Calculated properties

We ran PET-MAD-S 1.6 (machine-learned potential) on HfIr₂NiSi₄ (Pm, No. 6) and found that its V/N is 14.5 Å³ per atom.
We ran rVV10 on InB3P4 (Amm2) and found that its V/N is 19.7 Å³ per atom.
We ran PET-OMAD-S+D3(BJ) (machine-learned potential) on Pb₂AlTaO₆ (P4/mmm, No. 123) (-1% biaxial strain in the (001) plane) and found that its V/N is 11.8 Å³ per atom.
We ran PET-OMAD-S (machine-learned potential) on Al3AsSb2 (P3m1) and found that its V/N is 27.0 Å³ per atom.
We ran GGA-PBEsol on In₄GaAlP₆ (Cm, No. 8) (-3% uniaxial strain along [100]) and found that its V/N is 23.3 Å³ per atom.
We ran r²SCAN+rVV10 on AgAuSn₆Bi₂ (C2, No. 5) and found that its V/N is 26.3 Å³ per atom.
We ran r²SCAN on TaNb₂WO₈ (P1̄, No. 2) (-3% uniaxial strain along [010]) and found that its V/N is 11.4 Å³ per atom.
We ran r²SCAN+D3(BJ)-ATM on cesium hexabromoselenate (Cs₂SeBr₆) (Fm3̄m, No. 225) and found that its V/N is 34.6 Å³ per atom.
Experimentally, CoFe (Pm-3m) has a volume of 11.66 Å³/atom (diffraction). We ran WC on CoFe (P6̄m2, No. 187) (remark: doubtful: a missing or small moment may come from starting with too little spin, or none) and found that its V/N is 9.9 Å³ per atom.
We ran GGA-PBEsol on Ta₅NbN₆ (P6̄, No. 174) (+1.2% uniaxial strain along [11-20]) and found that its V/N is 11.3 Å³ per atom.
When SbTiO₃ (P4mm, No. 99) is calculated with rSCAN, the V/N is 13.2 Å³ per atom.
When ZrN (Fm-3m) is measured, the volume is 11.99 Å³/atom (diffraction). We ran GGA-PBEsol on rock-salt zirconium mononitride (Fm3̄m, No. 225) and found that its V/N is 11.8 Å³ per atom.